DFT results

At the r2SCAN+U+rVV10 level, NaMn₂O₃(OH) [#7] shows an atomic volume of 10.0 Å³/atom.
According to r2SCANh, Ca₂ZnN₂ [#139] has an atomic volume of 15.9 Å³/atom. Experimentally, it has a volume of 16.26 Å³/atom (diffraction).
According to DFT-r2SCAN, CsFe(CO3)2 [I-42d] has an atomic volume of 16.1 Å³/atom.
At the r2SCAN+U level, Ni₂FeCl₆ [#136] shows an atomic volume of 20.2 Å³/atom.
According to DFT-r2SCAN, CsGaSe2 [C2/c] has an atomic volume of 35.0 Å³/atom.
According to DFT-r2SCAN, In₂ZrF₆ [#164] has an atomic volume of 21.2 Å³/atom.
At the DFT-r2SCAN level, La2AgNiO5 [P4/mbm] shows an atomic volume of 14.6 Å³/atom.
According to r2SCAN+U, lithium zinc silicate [#121] (without spin polarization) has an atomic volume of 10.0 Å³/atom.
At the DFT-r2SCAN level, CsFeSiO4 [Pna21] shows an atomic volume of 17.3 Å³/atom.
According to r2SCAN+D4, Cl₂O·H₂O [#44] has an atomic volume of 19.4 Å³/atom.
At the r2SCAN+U level, scheelite-type LiBiF₄ shows an atomic volume of 13.0 Å³/atom. In experiments on it, the volume is 13.25 Å³/atom (diffraction).
According to DFT-r2SCAN, Cs₃RbAl₄Cl₁₆ [#6] has an atomic volume of 32.2 Å³/atom.
At the DFT-r2SCAN level, scheelite lanthanum niobate shows an atomic volume of 14.2 Å³/atom. Experiment gives LaNbO4 (C2/c) a volume of 13.95 Å³/atom (diffraction).
According to optB86b-vdW, Pt₂Te₃ [#166] has an atomic volume of 26.0 Å³/atom. In experiments on it, the volume is 23.54 Å³/atom (diffraction).
At the r2SCAN+rVV10 level, PdGeS [#9] shows an atomic volume of 18.2 Å³/atom.
According to DFT-PBE, ScSF [P4/nmm] (no spin) has an atomic volume of 13.9 Å³/atom.